Computed values

crystal	space group	system	theory	volume [Å³/atom]	lab value
Cu₄CoNiSn₂	Amm2	ε_[001] = +1.2%, uniaxial	DFT (LDA)	12.9	-
ordered Si₃.₅Ge₁.₅C₂	Imm2	(001)-plane biaxial strain: -2.4%	MACE-MPA-0 (machine-learned potential)	13.8	-
ordered Sn₀.₅Si₀.₅O₂	P2	(100)-plane biaxial strain: -0.8%	rigid-ion Morse (force field)	14.6	-
LaSbSc₂O₆	R32	16 GPa	DFT-PBEsol	11.8	-
TaWGe₂Si₂	C2	-	PET-OMat-S (machine-learned potential)	15.1	-
TaTe4	P4/mcc	-	DFT-PBEsol	29.4	TaTe4 (P4cc): volume 28.89 Å³/atom (diffraction)
La₂WMoN₆	Pmm2	ε_[010] = -1.2%, uniaxial	DFT-PBE	13.9	-
Ca₄GaSb	R3̄m	-	DFT-PBEsol	32.7	-
Al₈BC₅	R3̄m	ε_[0001] = -0.8%, uniaxial	DFT-PBEsol	11.8	-
IrPt₂NiSi₄	Pm	(010)-plane biaxial strain: +1%	SevenNet-0 (machine-learned potential)	14.4	-
SnGe2O6	C222	at 8 GPa	DFT-r2SCAN	12.3	-
cubic BaTiO3	Pm-3m	-1.2% biaxial strain in the (001) plane	DFT-PBEsol	12.3	unstrained BaTiO3 (Pm-3m): volume 12.89 Å³/atom (diffraction)
LaFe₂P₂	I4/mmm	-	DFT-PBE	16.0	-
Ca2Ti2MnO8	C2/m	-1% biaxial strain in the (001) plane	PET-OMat-S (machine-learned potential)	12.3	-
Cd₆SSe₅	P3m1	-	Stillinger-Weber (force field)	27.2	-
ScNbO4	Cmmm	-	DFT-PBE	12.1	-